DFT results

According to SCAN, ordered Zr0.5Ti0.5O2 (space group Pc) has a calculated energy band gap of 3.38 eV. In experiments on Zr0.5Ti0.5O2 (alloy, Pbcn), the band gap is 3.65 eV (diffuse reflectance at room temperature).

According to r²SCAN, Sr7FeIr2O12 (space group R32) has a calculated lowest unoccupied minus highest occupied band energy on the Brillouin-zone sampling grid (can exceed the band gap, 0 if smaller than 0.1 eV) of 0.00 eV.

According to LDA, Pd2Ni2SiGe3 (space group Pm) (+3% (001) biaxial strain) has a density of electronic states g(E) within roughly 0.2 eV on either side of the Fermi level of 0.281 states/eV per atom.

According to r2SCAN0, Pb3Ti2SnO9 (space group Pm) (+0.75% biaxial strain in the (001) plane) has a calculated energy band gap of 4.51 eV.